DFT results

Al<sub>5</sub>GaN<sub>6</sub> (P3m1, no. 156), neutral V<sub>Al</sub> center (site 5 of 5), 48-atom supercell by DFT-PBEsol (remark: doubtful: the moment doesn't fit the electron count, so bands are partly filled on this k-mesh) → total magnetization of the cell 1.626 μ_B, largest local spin magnetic moment μ<sub>spin</sub> 0.319 μ_B
FeNi<sub>3</sub>(100) slab (I4/mmm, no. 139), d<sub>slab</sub> = 7.1 Å by DFT-PBE → net magnetic moment μ 1.21 μB/atom
InGaN2 (R3m), (11-20) surface, 5.1 Å film by DFT-PBE → nearest-neighbor distance averaged over all atoms 1.952 Å, slab thickness between the outermost nuclei 3.697 Å, separation of the closest pair of atoms 1.869 Å
Bi<sub>4</sub>Sb<sub>2</sub>Te<sub>9</sub> (C2/m, no. 12) by PBE+D3(BJ) → atomic volume 33.0 Å^3/atom
Ge4STe3 (Cm) by RPBE → calculated max. energy gap near E<sub>F</sub> 0.300 eV, calculated energy gap between occupied and unoccupied states 0.300 eV
GeMgO<sub>6</sub>Si<sub>2</sub> (R3, no. 146), free-standing 2D crystal, 1L by rev-vdW-DF2 → nearest-neighbor distance averaged over all atoms 1.823 Å, thickness d from the bottommost to the topmost atom 3.431 Å, lattice parameter a 4.764 Å
IO<sub>3</sub> (P-1, no. 2), free-standing 2D crystal, 1L by PBE0@PBE → calculated E<sub>g</sub> (direct) 4.157 eV
AuLa<sub>2</sub>Zn(110) slab (P4/mmm, no. 123), d<sub>slab</sub> = 5.4 Å by DFT-PBE → nearest-neighbor distance averaged over all atoms 3.049 Å, slab thickness between the outermost nuclei 2.838 Å, separation of the closest pair of atoms 3.030 Å
MoO<sub>9</sub>Re<sub>2</sub> (Cmmm, no. 65), neutral V<sub>O</sub> center (site 3 of 4), 24-atom supercell by DFT-PBEsol → average outward breathing displacement of the defect's nearest neighbours 0.101 Å, maximum host-atom displacement Δr<sub>max</sub> 0.101 Å
CdNiSe2 (R3m), (11-20) surface, 4.1 Å film by DFT-PBE → surface energy γ 0.25 J/m²
PW, (100)-cut slab, film thickness ~11 Å by DFT-PBE → DOS within ~0.2 eV of E<sub>F</sub> 0.465 states/eV per atom
Cs<sub>2</sub>Pd<sub>2</sub>PtSe<sub>4</sub> (Fmmm, no. 69) by DFT-PBEsol → atomic volume 28.2 Å^3/atom
CrB-type CaSi (Cmcm) by DFT-PBEsol → formation energy per atom -0.58 eV atom⁻¹ [measured: formation enthalpy -99.2 kJ/mol (give or take 0.023, at 298 K, from vapour pressures by Knudsen effusion)]
Al<sub>2</sub>As<sub>3</sub>Ga<sub>2</sub>Sb (Pm, no. 6) by PET-OMAD-S (machine-learned potential) → formation energy per atom -0.29 eV atom⁻¹
AlCo<sub>2</sub>Fe<sub>3</sub>(110) slab (P4/mmm, no. 123), d<sub>slab</sub> = 7.9 Å by DFT-PBEsol → work function 4.85 eV
MoTaW (I4mm, no. 107), neutral Mo<sub>W</sub> center, relative to the pure elements, supercell of 27 atoms by DFT (LDA) (remark: doubtful: it includes the strain energy of another functional's geometry) → formation energy -0.04 eV